{"formula": "CdTe", "sg": "P42/mnm", "case": "+2.25% shear strain between [001] and [110]", "experimental value": "unstrained CdTe (F-43m): hole mass = 0.72 mₑ (of the heavy hole)", "xc": "BLYP", "hole mass (harmonic mean over directions) [m_e]": 0.201}
{"formula": "Ir₇Ni", "sg": "#225", "xc": "r²SCAN", "remark": "doubtful: it includes the strain energy of another functional's geometry", "formation energy [eV/atom]": 0.02}
{"formula": "Ta₆MoW₄Fe", "sg": "#44", "xc": "r²SCAN+rVV10", "remark": "doubtful: it includes the strain energy of another functional's geometry", "formation energy [eV/atom]": -0.07}
{"formula": "C₇H₇FO₄", "sg": "#2", "xc": "SevenNet-0+D3(BJ) (machine-learned potential)", "remark": "without LO-TO splitting", "highest zone-center phonon [cm-1]": 3446}
{"formula": "C22H8NiO6S12", "sg": "P21/c", "xc": "MGGAC", "remark": "doubtful: the result may have an error that comes from the set-up or the analysis", "electron effective mass [m_e]": 2.23}
{"formula": "PrRhNiPbSb", "sg": "#129", "xc": "GGA-PBEsol", "magnetic moment [μB/atom]": 0.47}
{"formula": "TlHBr₂", "sg": "#140", "case": "sheared by +3% between the [110] and [001] axes", "xc": "r²SCAN", "hole mass (harmonic mean over directions) [m_e]": 0.606, "energy relative to the unstrained cell [meV/atom]": 0.472, "shear stress [GPa]": 0.181}
{"formula": "CaMnF₆", "sg": "#148", "xc": "r²SCAN", "bulk modulus [GPa]": 20}
{"formula": "Y4FeRuCo2", "sg": "Pm", "case": "+1.5% biaxial strain in the (010) plane", "xc": "HSE", "remark": "doubtful: the cell isn't fully relaxed", "density of states within about 0.2 eV of the Fermi level [states/eV per atom]": 0.628, "spin polarisation near the Fermi level [%]": -12.20, "largest spin moment on one atom [μB]": 3.058, "energy relative to the unstrained cell [meV/atom]": -2.245, "mean in-plane stress, positive in tension [GPa]": 0.716}
{"formula": "Li₄FeAs₂", "sg": "#71", "xc": "vdW-DF2", "density of states within about 0.2 eV of the Fermi level [states/eV per atom]": 0.534, "spin polarisation near the Fermi level [%]": -30.45, "largest spin moment on one atom [μB]": 2.726}
{"formula": "Ba₃TiAl₂O₉", "sg": "#164", "xc": "optB88-vdW", "remark": "doubtful: it includes the strain energy of another functional's geometry", "formation energy [eV/atom]": -3.17}
{"formula": "ZrPtSi", "sg": "Pnma", "case": "+3.6% uniaxial strain along [100], other dimensions held", "xc": "optPBE-vdW", "energy relative to the unstrained cell [meV/atom]": 16.75, "uniaxial stress, positive in tension [GPa]": 8.463}
{"formula": "TaNbCo₃Ni₃", "sg": "#38", "xc": "r²SCAN", "density of states within about 0.2 eV of the Fermi level [states/eV per atom]": 0.543, "spin polarisation near the Fermi level [%]": -20.42, "shear modulus (Hill average) [GPa]": 97.11, "Young's modulus (Hill average) [GPa]": 252.0, "largest spin moment on one atom [μB]": 1.080, "Poisson's ratio (Hill average)": 0.297}
{"formula": "Ta3Ag2", "sg": "I4/mmm", "xc": "EAM (force field)", "remark": "doubtful: it relaxed to a cell whose proportions differ from the given one's by over 8%", "bulk modulus [GPa]": 139}
{"formula": "SrNiCu4", "sg": "P-6m2", "xc": "GGA-PBEsol", "density of states within about 0.2 eV of the Fermi level [states/eV per atom]": 0.328}
{"formula": "YSc2AlN4", "sg": "C2/m", "xc": "r²SCAN", "electron effective mass [m_e]": 0.32}